{"formula": "ordered YTe0.5S0.5", "sg": "R3m, no. 160", "xc": "DFT (PBEsol)", "volume per atom [Å³/atom]": 24.0}
{"formula": "WBa2O5", "sg": "Pnma, no. 62", "case": "+1.2% uniaxial strain along [100]", "xc": "hybrid DFT (HSE06)", "calculated energy band gap [eV]": 4.30, "observed": "unstrained WBa2O5 (Pnma): band gap = 3.9 eV (powder, UV-vis diffuse reflectance)"}